Computed values

With DFT-PBEsol, we obtain for Zn2SSe in P3m1 a unit-cell parameter a of 3.882 Å, a lattice parameter c of 19.08 Å, a calculated density of 4.838 g/cm^3, an average nearest-neighbor distance of 2.349 Å and a shortest distance between zinc and a neighbouring atom of 2.315 Å. In experiments on WO3 (Pm-3m), a = 3.772 Å (powder). In experiments on WO3 (P21/c), the density is 7.16 g/cm³ (specific gravity). With DFT-PBEsol, we obtain for WO3 in Pm-3m a unit-cell parameter a of 3.801 Å, a calculated density of 7.009 g/cm^3, an average nearest-neighbor distance of 1.901 Å, a smallest first-neighbour distance of oxygen of 1.901 Å and a maximum distance from O to its first-shell neighbors of 1.901 Å.